First-principles data

ordered Cs0.5K0.5I in #164
functional: PBEsol
Debye temperature from elastic wave velocities: 107.2 K

TiCo in Pm-3m
functional: r2SCAN
remark: not the ground state
Debye temperature from elastic wave velocities: 507.3 K
lab value: Debye temperature = 400 K (from elastic constants, quoted from Siethoff)

SnSi5C6 in #8
functional: SevenNet-l3i5 (machine-learned potential)
Debye temperature from elastic wave velocities: 808.0 K

InAl5P2As4 in Pmm2
functional: PET-OMat-S (machine-learned potential)
Debye temperature from elastic wave velocities: 379.8 K

PbHfBa2O6 in #123
functional: LDA
Debye temperature from elastic wave velocities: 440.9 K

CSi7 in P-4m2
functional: GFN1-xTB (tight binding)
Debye temperature from elastic wave velocities: 606.6 K

AlGa5Sb6 in #8
functional: PET-OMat-S+D3(BJ) (machine-learned potential)
Debye temperature from elastic wave velocities: 256.4 K

In2AlP3 in P3m1
functional: r2SCAN
Debye temperature from elastic wave velocities: 358.0 K

SiSn in Pmma
functional: PBEsol
Debye temperature from elastic wave velocities: 299.1 K

NbHfC2 in #123
functional: PBEsol
Debye temperature from elastic wave velocities: 644.7 K

germanium(II) selenide in #194
functional: rev-vdW-DF2
Debye temperature from elastic wave velocities: 274.4 K

ordered HgS0.5Se0.5 in #166
functional: LDA
Debye temperature from elastic wave velocities: 194.6 K

Nb3W in #123, in the WMo3 lattice
functional: PBE
Debye temperature from elastic wave velocities: 301.6 K

ZnLaPt2 in #123
functional: PBE
Debye temperature from elastic wave velocities: 174.5 K

platinum monosilicide in #59, in the NiSi lattice
functional: r2SCAN
Debye temperature from elastic wave velocities: 468.1 K

bcc elemental iron in #229
functional: r2SCAN
Debye temperature from elastic wave velocities: 422.2 K
lab value: Debye temperature = 472 K (single crystal, from elastic constants, from low-temperature single-crystal elastic constants)